Q: What does r²SCAN give for monoclinic NbO5Sc2 [#4] (spin-restricted)?
A: The calculated smallest direct gap is 0.94 eV.

Task: estimate the HSE result for chalcopyrite zinc silicon diarsenide.
Answer: calculated smallest direct gap 1.77 eV
As measured, ZnSiAs2 (I-42d) has a smallest direct gap of 2.13 eV (chalcopyrite, 298 K).

Q: What does r²SCAN give for orthorhombic Al2CaHfO6 [#61]?
A: The calculated smallest direct gap is 5.39 eV.

Task: estimate the HSE result for Zn2VN3 [Cmc21].
Answer: calculated smallest direct gap 2.53 eV
In the lab, Zn2VN3 (alloy, P63mc) shows a band gap of 2.15 eV (film, optical transmittance edge).

Q: What does r²SCAN give for orthorhombic Al2O6SiZn [#63]?
A: The calculated smallest direct gap is 4.66 eV.

Task: estimate the HSE result for CsLiSn2 [Fd-3m].
Answer: calculated smallest direct gap 1.00 eV and calculated fundamental gap including spin–orbit effects 0.73 eV

Task: estimate the HSE result for BaZrO3 [I4/mcm].
Answer: calculated smallest direct gap 4.70 eV
Measurements on BaZrO3 (cubic perovskite, Pm-3m) find a smallest direct gap of 4.89 eV (UV-visible transmittance).

Q: What does HSE give for rhombohedral Ba2F24PV3 [#155]?
A: The calculated smallest direct gap is 5.05 eV, the density is 1.77 g/cm^3 and the formation energy ΔEcp relative to the most competing phases is 14 meV/atom.

Task: estimate the HSE result for trigonal Al2IrO6 [#162].
Answer: calculated smallest direct gap 1.64 eV

Task: estimate the HSE result for triclinic B24Br6FN22O2Sb5 [#1].
Answer: calculated smallest direct gap 1.19 eV

Task: estimate the r²SCAN+rVV10 result for tetragonal Al3LaTe6 [#97].
Answer: calculated smallest direct gap 1.72 eV

Task: estimate the HSE06+D3 result for monoclinic C2Cl2N4 [#14].
Answer: calculated smallest direct gap 3.00 eV, density 1.94 g/cm^3 and formation energy ΔEcp relative to the most competing phases 489 meV/atom

Q: What does HSE give for BeTa2O6 [R32]?
A: The calculated smallest direct gap is 4.95 eV.

Task: estimate the HSE result for tetragonal CdF4Na4O [#123].
Answer: calculated smallest direct gap 3.89 eV and calculated fundamental gap including spin–orbit effects 1.81 eV

Q: What does r²SCAN give for monoclinic barium dimolybdate (BaMo2O7) [#14] (spin-restricted)?
A: The calculated smallest direct gap is 3.00 eV.

Task: estimate the r²SCAN result for HfTi2O6 [Pbcn].
Answer: calculated smallest direct gap 3.62 eV